ordered Na0.5Li0.5Te (P6_3/mmc), -1.5% biaxial strain in the (0001) plane by DFT (PBEsol) -> V/N 26.7 Å^3/atom
pyrite-type SiO2 (Pa-3), at 8 GPa by DFT (PBE) -> V/N 7.3 Å^3/atom; vs expt.: SiO2 (P3221) at ambient pressure: volume 12.58 Å³/atom (298 K, diffraction)
PdPtTe2Se2 (Pm), -1.2% uniaxial strain along [010] by DFT (PBEsol) -> maximum distance from Pd to its first-shell neighbors 2.674 Å, ⟨ε⊥⟩ 0.424 %
MoNbS4 (P-6m2), -1.5% uniaxial strain along [11-20] by PBE+D3(BJ) -> ⟨ε⊥⟩ 0.275 %